Q: What does DFT (r2SCAN) give for CGe6Si (space group R3m, no. 160) (uniaxial [0001] strain of +0.5%)?
A: The mean ε_trans is -0.085 %.

Task: estimate the PET-MAD-S 1.6 (machine-learned potential) result for MoO6Ra2Y (space group Fm-3m, no. 225).
Answer: frequency of the lowest Γ-point optical mode (negative values denote imaginary frequencies) 93.16 cm⁻¹

Q: What does DFT (r2SCAN) give for SbScSe (space group P4/nmm, no. 129)?
A: The electron-phonon resistivity at 300 K is 16.3 uOhm cm.

Task: estimate the HSEsol+SOC result for NbPt6Sn (space group P4/mmm, no. 123).
Answer: calculated VBM–CBM gap 0.00 eV

Task: estimate the DFT (PBEsol) result for AgAuZr2 (space group P4mm, no. 99).
Answer: average DOS within approximately ±0.2 eV of the Fermi level 0.546 states/eV per atom, mean Fermi speed 4.820 10⁵ m/s, Voigt–Reuss–Hill shear modulus 58.95 GPa, Hill-averaged Young's modulus 154.2 GPa, C11 179.5 GPa and C12 112.3 GPa

Q: What does DFT (r2SCAN) give for Ga5InSb6 (space group P3m1, no. 156) (ε_biax = -1% in the (10-10) plane) (remark: doubtful: the gap is so narrow that the bands may be crossed or inverted)?
A: The calculated Eg^dir is 0.038 eV.

Q: What does hybrid DFT (HSE06) give for N2NbZr (space group P4/mmm, no. 123) (under +3.38% shear between [110] and [001])?
A: The average DOS within approximately ±0.2 eV of the Fermi level is 0.370 states/eV per atom, the mean Fermi speed is 9.550 10⁵ m/s, the strain energy is 5.231 meV atom⁻¹ and the τ_shear is 4.313 GPa.

Task: estimate the DFT (r2SCAN) result for AuCu3 (space group R-3m).
Answer: volume 13.0 A^3/atom
In the lab, AuCu3 (Pm-3m) shows a volume of 13.08 Å³/atom (diffraction).

Q: What does DFT (r2SCAN) give for Al4O8Si (space group C2/m, no. 12)?
A: The lattice parameter a is 11.78 Å, the b-axis lattice constant is 2.854 Å, the c is 9.036 Å, the crystal density is 3.548 g/cm^3, the mean nearest-neighbour distance is 1.762 Å and the β (conventional cell) is 125.6 deg.
Measurements on Al4O8Si (2:1 mullite, Pbam) find a density of 3.125 g/cm³ (298 K, X-ray diffraction).

Task: estimate the hybrid DFT (HSE06) result for Sr2AgO4 (space group I4/mmm) (remark: without LO-TO splitting).
Answer: top zone-centre optical mode 645 cm⁻¹

Task: estimate the hybrid DFT (HSE06) result for BiLiSr (space group P-6m2, no. 187).
Answer: calculated VBM–CBM gap 0.62 eV

Q: What does hybrid DFT (HSE06) give for GdIr2Si2 (space group I4/mmm) (+2% biaxial strain in the (001) plane)?
A: The magnetization M is 0.00 μ_B/atom.

Task: estimate the DFT (PBEsol) result for strontium disulfide (space group C2/c, no. 15) (remark: without LO-TO splitting).
Answer: top zone-centre optical mode 440 cm⁻¹
In the lab, SrS2 (C2/c) shows a highest zone-centre phonon of 474 cm⁻¹ (nanostructure, Raman).

Q: What does rev-vdW-DF2 give for Al2TiZr (space group P4mm, no. 99)?
A: The ΔEf is -0.19 eV/atom.

Task: estimate the DFT (r2SCAN) result for CrMo3TiZr (space group R3m, no. 160).
Answer: crystal density 7.942 g/cm^3, mean nearest-neighbour distance 2.722 Å, lattice parameter a 5.268 Å, c 12.50 Å and avg. NN distance at the Ti site (16 neighbors) 3.090 Å

Task: estimate the hybrid DFT (HSE06) result for barium yttrium oxide (space group Cmcm, no. 63).
Answer: frequency of the lowest Γ-point optical mode (negative values denote imaginary frequencies) 57.88 cm⁻¹

Task: estimate the DFT (r2SCAN) result for GaIr2Pd (space group P4/mmm, no. 123) (in the unit cell of Ir2NiGa).
Answer: calculated VBM–CBM gap 0.00 eV

Q: What does Tersoff (force field) give for Ge3Si11 (space group R3m, no. 160)?
A: The C44 is 47.68 GPa, the ν_VRH is 0.257, the Vickers hardness HV from an empirical formula is 8.128 GPa, the longitudinal wave velocity of the polycrystalline aggregate is 7.355 km/s, the shear sound speed (polycrystalline) is 4.208 km/s and the Debye characteristic temperature from elastic data is 508.1 K.

Task: estimate the hybrid DFT (HSE06) result for AlMgN3Si (space group P2_1, no. 4).
Answer: calculated Eg^dir 5.821 eV

Q: What does r2SCAN+SOC give for PtB3 (space group P-6m2)?
A: The average DOS within approximately ±0.2 eV of the Fermi level is 0.287 states/eV per atom and the mean Fermi speed is 5.824 10⁵ m/s.

Q: What does DFT (r2SCAN) give for BaLu2Se6Sr (space group Cm, no. 8) (in the unit cell of BaSrSc2Se6)?
A: The mean nearest-neighbour distance is 2.711 Å and the avg. NN distance at the Lu site (6 neighbors) is 2.757 Å.

Q: What does MACE-MPA-0 (machine-learned potential) give for Hg2MgS3 (space group Cc, no. 9)?
A: The volume is 25.7 A^3/atom.

Task: estimate the DFT (r2SCAN) result for Lu2BiSbO6 (space group R3) (-0.5% biaxial strain in the (0001) plane).
Answer: strain energy 0.250 meV atom⁻¹ and mean in-plane stress σ∥ (positive = tensile) -0.626 GPa

Task: estimate the DFT (r2SCAN) result for BaPb2F6 (space group Immm) (remark: doubtful).
Answer: directional harmonic mean hole mass ⟨1/mh*⟩⁻¹ 2.886 m_e